First-principles data

| compound | space group | case | method | V/N [A^3/atom] | expt. |
|---|---|---|---|---|---|
| orthorhombic Zr$_{2}$CuGe$_{4}$ | No. 38 | - | r2SCAN meta-GGA | 17.5 | - |
| rhombohedral CdInAsS | No. 160 | - | r2SCAN meta-GGA | 27.0 | - |
| 4H(a)-TaSe$_{2}$ | - | - | vdW-DF3-opt2 | 21.7 | TaSe2 (P63/mmc): volume 21.67 Å³/atom (diffraction) |
| orthorhombic Mg$_{3}$Zr$_{2}$O$_{7}$ | No. 63 | - | r2SCAN meta-GGA | 11.9 | - |
| Na2ZnO2 | P21/c | - | r2SCAN meta-GGA | 12.9 | - |
| MoSi2-type OsAl$_{2}$ | - | - | HSEsol | 13.5 | - |
| orthorhombic Ti$_{6}$Ge$_{5}$ | No. 72 | - | r2SCAN meta-GGA | 15.9 | volume 16.00 Å³/atom (diffraction) |
| tetragonal ZrNb$_{2}$O$_{6}$ | No. 136 | NM calculation | r2SCAN meta-GGA | 12.2 | - |
| Ho2Au3 | I4/mmm | - | r2SCAN meta-GGA | 21.3 | - |
| hexagonal YCo$_{3}$B$_{2}$ | No. 191 | - | GGA-PBEsol | 10.5 | volume 11.01 Å³/atom (diffraction) |
| TlSe-type TlInS$_{2}$ | - | - | r2SCAN meta-GGA | 26.1 | TlInS2 (P63/mmc): volume 23.43 Å³/atom (diffraction) |
| monoclinic YAl$_{3}$N$_{4}$ | No. 8 | - | r2SCAN meta-GGA | 12.2 | - |
| β1-NiZn | - | - | r2SCAN meta-GGA | 11.6 | volume 12.19 Å³/atom (diffraction) |
| ThCr2Si2-type ScCo$_{2}$Si$_{2}$ | - | - | r2SCAN meta-GGA | 13.4 | - |
| tetragonal CaV$_{3}$O$_{6}$ | No. 137 | - | r2SCAN+U | 10.4 | - |
| beta-HfMo$_{2}$O$_{8}$ | - | - | r2SCAN meta-GGA | 12.9 | - |
| hexagonal Mn3Ge | P63/mmc | - | r2SCAN meta-GGA | 13.7 | - |
| orthorhombic RbNiCoF$_{6}$ | No. 74 | - | r2SCAN+U | 14.8 | - |
| orthorhombic Ca$_{4}$NH$_{5}$ | No. 71 | - | r2SCAN+rVV10 | 14.9 | - |
| Sr2NdRuO6 | P21/c | - | r2SCAN meta-GGA | 14.4 | - |
| RbGeI3 | Pm-3m | - | r2SCAN meta-GGA | 41.2 | volume 43.07 Å³/atom (diffraction) |
| monoclinic Ca$_{5}$VO$_{6}$ | No. 12 | - | HSE06 hybrid DFT | 13.1 | - |
| monoclinic CaV$_{3}$O$_{8}$ | No. 12 | - | r2SCAN+U+rVV10 | 13.0 | - |
| tetragonal FeCo$_{4}$ | No. 87 | - | r2SCAN meta-GGA | 11.0 | - |